DFT results

PtCuAg₂ (No. 99); r2SCAN meta-GGA; mean atomic volume 15 Å3/atom
rhombohedral BiI3 (R-3); r²SCAN+rVV10; shear modulus 6.9 GPa; E 17.4 GPa; Poisson's ratio ν 0.26; theoretical density 5.70 g/cm^3; incompressibility K 11.9 GPa; universal anisotropic index 0.74 [lab value: density 5.64 g/cm³ (printed as specific gravity), bulk modulus 11.7 GPa (trigonal BiI3-type (hR24), high-pressure powder XRD)]
Ba₃AgZn₂ (No. 123); r2SCAN meta-GGA; shear modulus 14.0 GPa; E 35.0 GPa; Poisson's ratio ν 0.25; theoretical density 5.29 g/cm^3; incompressibility K 23.3 GPa; universal anisotropic index 0.06
Sc₃NiPt₂In₃ (No. 189); r2SCAN meta-GGA; first-neighbor distance r(Ni–In) 2.59 angstrom; first-neighbor distance r(Pt–In) 2.84 angstrom; first-neighbor distance r(Sc–Pt) 2.86 angstrom
ordered GeI₀.₅Cl₁.₅ (No. 12); r²SCAN+rVV10; energy above the ground-state hull 62 meV atom⁻¹; cohesion energy 2.99 eV/atom; theoretical density 3.49 g/cm^3; formation energy per atom including spin-orbit coupling -0.732 eV/atom
Zr₁₂TiIn₃ (No. 123); r2SCAN meta-GGA; average Bader charge of Zr 0.35 e; average Bader charge of Ti 0.25 e; average Bader charge of In -1.49 e
LaYNi2 (Pmc21); r2SCAN meta-GGA; shear modulus 18.6 GPa; E 51.2 GPa; Poisson's ratio ν 0.38; theoretical density 6.75 g/cm^3; incompressibility K 69.0 GPa; universal anisotropic index 0.61
Ra₂Cu₂NpSe₅ (No. 12); HSE06 hybrid DFT; theoretical band-gap energy 1.1 eV